DFT results

## rutile-type SiO$_{2}$, (110) surface, 5.9 Å film
BKS (force field) results
surface energy σ: 2.7 J/m2
experiment: SiO2 (amorphous): mean surface energy = 0.27 J/m² (surface enthalpy)

## HfSiO$_{4}$ (Pmn2$_{1}$), (100) surface, 7.5 Å film
PBEsol results
computed energy gap: 3.4 eV
experiment: bulk HfSiO4 (amorphous): band gap = 6.0 eV

## Nb$_{4}$CN (P2$_{1}$/m)
r2SCAN results
minimum distance between any two atoms: 2.167 Å

## Ag$_{4}$RbCsI$_{6}$ (Amm2)
PET-OMAD-S (machine-learned potential) results
bulk elastic modulus: 10 GPa

## elpasolite ScNaRb$_{2}$F$_{6}$
LDA results
enthalpy of formation: -3.6 eV/atom

## Si$_{2}$CGe (P3m1), neutral C vacancy (site 1 of 3), 36-atom cell, from the pure elements
PBEsol results
formation energy E$_{f}$: 0.7 eV

## ZnHgSe$_{2}$ (P6$_{3}$mc), (10$\bar{1}$0) surface, 10.8 Å film
HSE06 results
CBM depth below vacuum: 4.5 eV

## Zr$_{2}$N$_{2}$O (P2$_{1}$/m), neutral O vacancy, 40-atom cell, from the pure elements
PBEsol results
remark: doubtful: it includes the strain energy of another functional's geometry
formation energy E$_{f}$: 4.5 eV

## LaScGe (I4/mmm)
PBEsol results
electronic density of states near the Fermi level (within about 0.2 eV): 1.280 states/eV per atom

## C15b Laves phase SnCu$_{4}$Mg, neutral antisite Mg on the Sn sublattice, 24-atom cell
r2SCAN results
average outward relaxation of the first-neighbor shell around the defect: -0.023 Å
maximum host-atom displacement: 0.038 Å

## AlPO$_{4}$ (P2$_{1}$), (001) surface, 4.5 Å film
PBE results
computed energy gap: 5.5 eV
experiment: bulk AlPO4 (phase not stated): optical gap = 8.1 eV

## Mg2ZnPd (Fm-3m), (110) surface, 6.9 Å film
r2SCAN results
electronic density of states near the Fermi level (within about 0.2 eV): 0.385 states/eV per atom

## Zn2SnGeO6 (R3), Au substituting for Zn (3-fold site), 1 in 8
PBE+D3 results
remark: doubtful: it includes the strain energy of another functional's geometry
substitutional energy: 4.9 eV

## NbTiGe$_{2}$Si$_{2}$ (C2), (100) surface, 6.4 Å film
PBEsol results
remark: doubtful: the k-mesh, or the interpolation on it, may be too coarse
electronic density of states near the Fermi level (within about 0.2 eV): 0.560 states/eV per atom

## w-BN
PBE+D2 results
remark: doubtful: it includes the strain energy of another functional's geometry
enthalpy of formation: -1.3 eV/atom
experiment: formation enthalpy = -262 kJ/mol (w-BN (wurtzitic), 298 K, derived from measured w-BN to h-BN transformation enthalpy, differential scanning calorimetry)

## Ru$_{2}$TaTi (P4/mmm)
PET-MAD-S 1.6 (machine-learned potential) results
elastic tensor component C$_{44}$: 85.30 GPa
VRH Poisson's ratio: 0.294
polycrystalline longitudinal sound velocity: 4.744 km/s
polycrystalline transverse sound velocity: 2.562 km/s
Debye characteristic temperature from elastic data: 343.3 K

## FeNiCu (P3m1), (11-20) surface, 3.7 Å film
SevenNet-l3i5 (machine-learned potential) results
surface energy σ: 1.7 J/m2

## LiC (Immm), (010) surface, 21.7 Å film
PBEsol+D3 results
ionisation energy: 6.1 eV

## B2 AlRu (Pm-3m), (110) surface, 4.2 Å film
PET-OMat-S (machine-learned potential) results
surface energy σ: 2.2 J/m2

## NiPt$_{5}$V$_{2}$Si$_{8}$ (Pm)
r2SCAN results
theoretical density: 9.723 g cm⁻³
average nearest-neighbor distance: 2.405 Å
unit cell dimension a: 5.483 Å
unit-cell parameter b: 6.882 Å
lattice parameter c: 6.159 Å
interaxial angle β in the conventional cell: 90.23 deg

## HgMgSe$_{2}$ (P3m1), (11$\bar{2}$0) surface, 6.4 Å film
PBE+D3 results
computed E$_{g}$^dir: 1.753 eV

## Mo$_{4}$S$_{3}$Se$_{4}$Te (P3m1), neutral Mo vacancy (site 2 of 4), 48-atom cell
r2SCAN+rVV10 results
remark: doubtful: the moment doesn't fit the electron count, so bands are partly filled on this k-mesh
computed HOMO-LUMO gap: 0.000 eV

## Ge$_{2}$Si (P3m1), substitutional Ga impurity at the Si site (site 1 of 2), under +4.5% of biaxial strain in the (0001) plane ({111} on the underlying cubic axes), 1 in 8
PBEsol results
computed HOMO-LUMO gap: 0.000 eV

## NiPdSi$_{2}$ (P2$_{1}$), (001) surface, 4.6 Å film
PBE results
remark: doubtful: it includes the strain energy of another functional's geometry
surface energy σ: 0.6 J/m2

## bcc Mo
r2SCAN+SOC results
electronic density of states near the Fermi level (within about 0.4 eV): 0.598 states/eV per atom

## Sn$_{3}$TiSe$_{8}$ (P2/m), two-dimensional crystal, 1 layer
LDA results
remark: doubtful
WF: 6.0 eV

## Cd5SSe2Te2 (R3m), In substituting for Cd (next to 1 Se and 3 Te), 6.67% In
PBE results
unit cell dimension a: 4.479 Å
lattice parameter c: 55.04 Å
avg. dopant–NN distance (4 neighbors): 2.795 Å
lattice volume change on a per-atom basis: 1.116 %

## WTiAgNaO$_{6}$ (R3)
PBE results
remark: doubtful
m$_{h}$* (harmonic average over directions): 1.778 m_e

## 4H-Ag (P6$_{3}$/mmc), (0001) surface, 11.7 Å film
PET-OMat-S (machine-learned potential) results
surface energy σ: 0.7 J/m2
experiment: Ag (Fm-3m): mean surface energy = 1.14 J/m² (crystal-vapor)

## Bi₂FeAlO₆ (bismuth iron aluminum oxide) (R3, #146), substitutional magnesium on the aluminum site (MgAl), on 1 of 4 sublattice sites
LDA results
computed HOMO-LUMO gap: 0.000 eV

## Bi2O2Se (Fmmm)
MACE-MPA-0 (machine-learned potential) results
mean atomic volume: 19 Å3/atom
experiment: Bi2O2Se (I4/mmm): volume = 18.49 Å³/atom (diffraction)

## Li$_{2}$F (P$\bar{3}$m1), (11$\bar{2}$0) surface, 5.8 Å film
RPBE results
remark: doubtful: it includes the strain energy of another functional's geometry
surface energy σ: 0.4 J/m2